{"formula": "RuSr2S4", "sg": "I4/mmm, No. 139", "xc": "DFT (r2SCAN)", "energy of formation [eV per atom]": -1.34}
{"formula": "Ni2Co3", "sg": "P-3m1, No. 164", "xc": "DFT (LDA)", "remark": "doubtful: it includes the strain energy of another functional's geometry", "energy of formation [eV per atom]": 0.07}
{"formula": "Co3Ca2Ge2", "sg": "Pmma, No. 51", "xc": "DFT-PBE", "energy of formation [eV per atom]": -0.31}
{"formula": "In4Al2P3As3", "sg": "P3m1", "xc": "hybrid DFT (HSE06)", "remark": "doubtful: it includes the strain energy of another functional's geometry", "energy of formation [eV per atom]": -0.41}
{"formula": "VBSe", "sg": "R-3m, No. 166", "xc": "MS-B86bl", "remark": "doubtful: it includes the strain energy of another functional's geometry", "energy of formation [eV per atom]": -0.72}
{"formula": "Y3Ru2In", "sg": "P4/mmm", "xc": "DFT (LDA)", "energy of formation [eV per atom]": -0.42}
{"formula": "Al3Ag", "sg": "P6_3/mmc, No. 194", "xc": "SevenNet-l3i5 (machine-learned potential)", "energy of formation [eV per atom]": 0.12}
{"formula": "CuPd3La2Si4", "sg": "P-4m2, No. 115", "xc": "PET-OMAD-S (machine-learned potential)", "energy of formation [eV per atom]": -0.86}
{"formula": "Ta7Ru", "sg": "I4/mmm", "xc": "PET-OMat-S (machine-learned potential)", "energy of formation [eV per atom]": -0.13}
{"formula": "LaNiSb", "sg": "P63/mmc", "xc": "DFT (r2SCAN)", "energy of formation [eV per atom]": -0.96}
{"formula": "ordered PbS0.5Te0.5", "sg": "Cm, No. 8", "xc": "PET-OMat-S (machine-learned potential)", "energy of formation [eV per atom]": -0.46}
{"formula": "CsKZn2Bi2", "sg": "P-3m1", "xc": "DFT-PBEsol", "energy of formation [eV per atom]": -0.26}
{"formula": "ordered Cd0.75Hg0.25S0.75Se0.25", "sg": "P4/mmm, No. 123", "xc": "LAK", "energy of formation [eV per atom]": -0.53}
{"formula": "Ga5In2As6Sb", "sg": "R3m, No. 160", "xc": "MS0", "remark": "doubtful: it includes the strain energy of another functional's geometry", "energy of formation [eV per atom]": -0.27}
{"formula": "La2S2Te", "sg": "I4/mmm, No. 139", "xc": "DFT-PBEsol", "energy of formation [eV per atom]": -1.83}
{"formula": "Pd3Au", "sg": "Cmmm, No. 65", "xc": "hybrid DFT (HSE06)", "remark": "doubtful: it relaxed to a cell whose proportions differ from the given one's by over 8%", "energy of formation [eV per atom]": -0.06}
{"formula": "MgGeO3", "sg": "R-3, No. 148", "case": "R-3-type order, 62% pairs of dissimilar atoms", "lab value": "MgGeO3 (phase not stated): formation enthalpy = -1208.3 kJ/mol (298 K)", "xc": "SevenNet-0 (machine-learned potential)", "energy of formation [eV per atom]": -2.01}
{"formula": "Ga3CoSc3Ge2", "sg": "P-62m, No. 189", "xc": "hybrid DFT (HSE06)", "energy of formation [eV per atom]": -0.70}
{"formula": "double perovskite MoZnBa2O6", "xc": "DFT (r2SCAN)", "energy of formation [eV per atom]": -2.64}
{"formula": "ordered In0.5Ga0.5Sb0.5As0.5", "sg": "Pmm2, No. 25", "xc": "DFT-PBEsol", "energy of formation [eV per atom]": -0.14}
{"formula": "Li2CoMn", "sg": "P4/mmm, No. 123", "xc": "DFT (r2SCAN)", "remark": "doubtful", "energy of formation [eV per atom]": 0.22}
{"formula": "BiHf2N", "sg": "R3m, No. 160", "xc": "LAK", "remark": "doubtful: it includes the strain energy of another functional's geometry", "energy of formation [eV per atom]": -0.65}
{"formula": "CuRh5Mn2", "sg": "I4/mmm, No. 139", "xc": "mBEEF", "remark": "not the ground state; doubtful: it includes the strain energy of another functional's geometry", "energy of formation [eV per atom]": -0.16}
{"formula": "Al5IrTi4", "sg": "P4/mmm, No. 123", "xc": "DFT (LDA)", "remark": "doubtful: it includes the strain energy of another functional's geometry", "energy of formation [eV per atom]": -0.51}
{"formula": "Cu3Co5", "sg": "R-3m, No. 166", "xc": "DFT-PBEsol", "energy of formation [eV per atom]": 0.15}
{"formula": "SnOsVLi", "sg": "F-43m, No. 216", "xc": "DFT-PBEsol", "energy of formation [eV per atom]": -0.18}
{"formula": "Ba2SrRuO6", "sg": "Fm-3m", "xc": "DFT (r2SCAN)", "energy of formation [eV per atom]": -2.38}
{"formula": "HfVS2Se2", "sg": "C2/m, No. 12", "xc": "SCAN+rVV10", "remark": "doubtful: it includes the strain energy of another functional's geometry", "energy of formation [eV per atom]": -1.25}
{"formula": "CoFeTaTi", "sg": "F-43m, No. 216", "xc": "DFT-PBEsol", "energy of formation [eV per atom]": -0.29}
{"formula": "InPd2", "sg": "Pnma, No. 62", "lab value": "formation enthalpy = -181.2 kJ/mol (powder, 320 K, liquid-tin solution calorimetry)", "xc": "DFT-PBEsol", "energy of formation [eV per atom]": -0.54}
{"formula": "AlRuLa", "sg": "C2/m, No. 12", "xc": "r2SCAN+rVV10", "remark": "doubtful: it includes the strain energy of another functional's geometry", "energy of formation [eV per atom]": -0.47}
{"formula": "Nb7W6O30", "sg": "P3", "xc": "DFT-PBEsol", "energy of formation [eV per atom]": -2.31}